Calculated properties

AgPt₂Se₃ (P-3m1) was studied in r²SCAN+rVV10, where its magnetization M equals 0.00 μB/atom. Within DFT (r2SCAN), VWRe (P4mm) is found to have a crystal density of 16.03 g/cc, a cohesive energy of the solid of 6.97 eV per atom and a DOS(E_F) of 0.507 per eV per atom. Within DFT (r2SCAN), Y2C2I (C2/c) is found to have an rms Fermi velocity of 5.29 10⁵ m/s and an intermediate-to-minimum plasma frequency ratio of 2.5. Within r²SCAN+D4, Li₅CuI₃Br₃ (P31m) is found to have a magnetization M of 0.00 μB/atom. lead thiocyanate (P-4m2) was studied in DFT (r2SCAN), where its volume per atom equals 20.4 Å³ per atom. Experimentally, Pb(SCN)2 (C2/c) has a volume of 18.62 Å³/atom (diffraction). MgHfN₂ (I4₁/amd) was studied in DFT (r2SCAN), where its E_form equals -1.68 eV per atom. Na₄LiMg₂AlF₁₂ (P-1) was studied in DFT (r2SCAN), where its crystal density equals 3.09 g/cc, its energy above the lowest-energy combination of other phases equals 13 meV per atom and its cohesive energy of the solid equals 4.63 eV per atom. β-Ge3N4 (P63/m) was studied in DFT (PBEsol), where its effective electron mass m_n* in the direction of lowest mass equals 0.23 m₀, its effective electron mass m_n* in the direction of largest mass equals 0.28 m₀, its electron DOS mass equals 0.25 m₀, its energy of the next band above the CBM at the same k-point, relative to the CBM equals 1.31 eV, its minimum energy separation to the next conduction band for states near the CBM equals 1.21 eV and its smallest principal effective mass of holes equals 1.33 m₀. Zn₃PIBr₂ (Pm) was studied in hybrid DFT (HSE06), where its theoretical band gap E_g equals 2.83 eV. Within r²SCAN+rVV10, stannite-type silver zinc tin sulfide is found to have a theoretical band gap E_g of 0.65 eV. Within DFT (r2SCAN), Hg2Mo2O7 (P-1) is found to have a magnetization M of 0.00 μB/atom. Within r²SCAN+rVV10, In₉Ta₄F₂₄ (P-1) (treated as non-magnetic) is found to have an E_form of -2.68 eV per atom. Within DFT (r2SCAN), GaGe₃Si₆ (I-4m2) is found to have a volume per atom of 21.2 Å³ per atom. Within DFT (r2SCAN), FeSe2 (Pa-3) is found to have an ε_∞ of 17.65, a wavenumber of the softest optical phonon of 148 cm-1, a highest zone-centre vibrational frequency including the LO shift of 338 cm-1, a greatest of the three principal refractive indices of 4.20 and a mean Born dynamical charge on Fe of -3.81 e. Within DFT (r2SCAN), PtCu₃Al₈ (Pm-3m) is found to have a magnetization M of 0.00 μB/atom. ThSeS (P42/mmc) was studied in hybrid DFT (HSE06), where its magnetization M equals 0.00 μB/atom. Within PBEsol, quasi-harmonic to first order, NaBiTe2 (R-3m) is found to have a direction-averaged linear CTE at 300 K from PBEsol of 22.3 ×10⁻⁶ K⁻¹, a PBEsol Grüneisen parameter γ at 300 K of 1.51 and a PBEsol thermal pressure coefficient at 300 K of 1.90 MPa/K. Within DFT (r2SCAN), Sr₄H₄I₃Br (P3m1) is found to have an ion-clamped dielectric constant (r²SCAN) of 3.35. Within r²SCAN+rVV10, Cs₂Sn₂O₃ (I2₁3) is found to have a dn_avg/dP of 28.90 10⁻³ per GPa, a maximum stress-optic coefficient of 20.9 per TPa, a maximum acousto-optical figure of merit n⁶p²/(ρv³) for longitudinal sound waves of 37.66 10⁻¹⁵ s³/kg and a max. Brillouin FOM (n⁷p²/ρv) of 366.9 10⁻⁹ m² s/kg. Within hybrid DFT (HSE06), YCuAsI (P-3m1) is found to have a volume per atom of 27.5 Å³ per atom. LuHO (F-43m) was studied in hybrid DFT (HSE06), where its theoretical smallest direct band-gap energy E_g,dir equals 5.61 eV. SrZn₂ (P6₃/mmc) was studied in DFT (r2SCAN), where its energy width of the hyperbolic regime equals 0.00 eV, its C*_ab equals 5, its CIE 1976 lightness (L*) equals 85, its redness (a*) equals -1, its b* (yellowness/blueness) equals 5 and its minimum plasma frequency over polarization directions equals 3.61 eV. NaSbP₂Se₆ (P2₁/c) was studied in r²SCAN+rVV10, where its volume per atom equals 25.2 Å³ per atom. L-SbOF (Pnma) was studied in r²SCAN+rVV10, where its crystal density equals 4.82 g/cc and its cohesive energy of the solid equals 4.09 eV per atom. Within r²SCAN, for the best-conducting or the mean polarisation, Ca₂MgIn₃ (P4/mmm) is found to have an energy of the lowest-lying plasmon mode for the most conducting or the mean polarization of 11.45 eV. Within DFT (r2SCAN), Hf₇Zn (Cmm2) is found to have a magnetization M of 0.00 μB/atom. Within r²SCAN+rVV10, from the Fermi surface, LuCoRh2B2 (Cmmm) is found to have a mean plasma frequency of 4.20 eV. Within an optimally tuned hybrid (PBE-based, with a spin-orbit correction), bismuth orthoborate (R-3c) is found to have a theoretical lowest direct band gap minus fundamental band gap from the optimally tuned hybrid of 0.00 eV. GeSe (Pnma) was studied in r²SCAN+D4, where its E_form equals -0.22 eV per atom. K2Mo3As3 (P-6m2) was studied in PBEsol, Reuss's bound at 300 K, where its PBEsol-calculated K_Reuss at 300 K equals 30.3 GPa. Within r²SCAN+rVV10, zinc tin nitride (Pmc2₁) is found to have an E_form of -0.15 eV per atom. stibiocolumbite (NbSbO₄) was studied in DFT (r2SCAN), where its theoretical band gap E_g equals 2.98 eV. Measurements on it find a band gap of 3.1 eV (powder, diffuse reflectance).